DFT results

Calculations on Co2NiPdPt2 (C2/m, No. 12) with SevenNet-0 (machine-learned potential) yield a volume of 13.4 Å³/atom. With r2SCAN, we obtain for Cu2InO4Sc (P-3m1, No. 164) (-1.5% isotropic strain within the (0001) plane) a volume of 13.0 Å³/atom. Calculations on Hf3NbO8 (Amm2, No. 38) (+1.5% isotropic strain within the (001) plane) with WC yield a volume of 11.0 Å³/atom. With PET-OMat-S (machine-learned potential), we obtain for C3NbSi2 (I-4m2, No. 119) (-3% uniaxial deformation along [001]) a volume of 11.7 Å³/atom. With LDA, we obtain for RbLiPb2Cl6 (P4/mmm) a volume of 33.1 Å³/atom. With LDA, we obtain for Ga3InO6 (Cm, No. 8) a volume of 10.8 Å³/atom. In experiments on In (I4/mmm), the volume is 26.02 Å³/atom (diffraction). With rSCAN, we obtain for In (Im-3m) a volume of 26.5 Å³/atom. Calculations on GeTiCSn (Pmm2) with PET-OMAD-S (machine-learned potential) yield a volume of 19.0 Å³/atom.